According to DFT (PBEsol), cubic perovskite RbZnF<sub>3</sub> (under biaxial strain of +2% in the (110) plane) has an E<sub>strain</sub> of 4.096 meV/atom.
According to r2SCAN+rVV10, Si-II has a cell volume per atom of 15.2 Å^3/atom. Measurements on Si (Fd-3m) find a volume of 20.02 Å³/atom (300 K, diffraction).
According to DFT (PBEsol), Zn<sub>6</sub>S<sub>5</sub>Se in P3m1 (under biaxial strain of -1% in the (0001) plane) has a hole eff. mass (directional harmonic avg.) of 0.401 mₑ, an E<sub>strain</sub> of 2.470 meV/atom and a ⟨σ<sub>∥</sub>⟩ (tension positive) of -1.590 GPa.
According to DFT-LDA, Bi in P4/nmm (at 4.5 GPa) has a cell volume per atom of 30.4 Å^3/atom. Experiment gives Bi (R-3m) at ambient pressure a volume of 35.38 Å³/atom (diffraction).
According to DFT (PBEsol), CrTiVN<sub>3</sub> in P-3m1 (lattice parameters set to CrTiNbN<sub>3</sub> values) has an electronic DOS in a window of about ±0.4 eV centered on the Fermi energy of 0.642 states/eV per atom, a spin polarization around the Fermi energy of -2.11 % and a highest spin moment of any atom of 2.268 μB.
At the rigid-ion Morse (force field) level, rocksalt NiO (remark: not the ground state) shows a K<sub>0</sub> of 195 GPa. As measured, NiO (Fm-3m) has a bulk modulus of 199 GPa (halite, static compression).
According to r2SCAN meta-GGA, CuAlSSe in Pmm2 has a volumetric mass density of 4.216 g/cc, a mean nearest-neighbor separation of 2.309 Å, a lattice parameter a of 3.768 Å, a b-axis lattice constant of 3.842 Å, a c-axis lattice parameter of 5.485 Å and an average of the 4 shortest interatomic distances from the Al site of 2.342 Å.
According to LDA (VWN), Co<sub>2</sub>NiAg in I4/mmm has a magnetic moment of 0.96 μB per atom.
According to GW (G0W0 from PBE), ordered Cs<sub>0.5</sub>Rb<sub>0.5</sub>Br in P-3m1 has a calculated minimum direct band gap of 6.843 eV.
According to GW (G0W0 from PBE), ScTaO<sub>4</sub> in P-4m2 has a calculated minimum direct band gap of 4.368 eV.
According to DFT (PBE), Li2BiNbSe6 in P4/m has an electronic DOS in a window of about ±0.2 eV centered on the Fermi energy of 0.312 states/eV per atom.
At the r2SCAN meta-GGA level, Ca<sub>4</sub>Nb<sub>2</sub>O<sub>9</sub> in P-3m1 shows a volumetric mass density of 3.844 g/cc, a mean nearest-neighbor separation of 2.078 Å, a lattice parameter a of 5.659 Å, a c-axis lattice parameter of 7.633 Å and an average Ca-site bond length (first coordination sphere) of 2.569 Å.
According to DFT (PBEsol), ordered SnS<sub>0.2</sub>Se<sub>0.4</sub>Te<sub>0.4</sub> in Imm2 has a lattice parameter a of 4.269 Å, a b-axis lattice constant of 6.084 Å, a c-axis lattice parameter of 21.35 Å, a volumetric mass density of 6.221 g/cc and a mean nearest-neighbor separation of 2.962 Å.
At the PBE+D3(BJ) level, ordered W<sub>0.5</sub>Mo<sub>0.5</sub>S<sub>0.5</sub>Se<sub>1.5</sub> in P3m1 (under biaxial strain of -0.75% in the (0001) plane) shows a hole eff. mass (directional harmonic avg.) of 0.894 mₑ, an E<sub>strain</sub> of 1.747 meV/atom and a ⟨σ<sub>∥</sub>⟩ (tension positive) of -1.858 GPa.
At the rigid-ion Morse (force field) level, rhombohedral BaTiO3 in R3m (+2% uniaxial strain along [0001], other dimensions held) (remark: doubtful) shows an E<sub>strain</sub> of 5.206 meV/atom and a uniaxial stress σ (positive in tension) of 6.398 GPa.
At the GFN1-xTB (tight binding) level, Ge3Si7 in Cm (+2% biaxial strain in the (100) plane, other dimensions held) shows a calculated minimum direct band gap of 0.821 eV.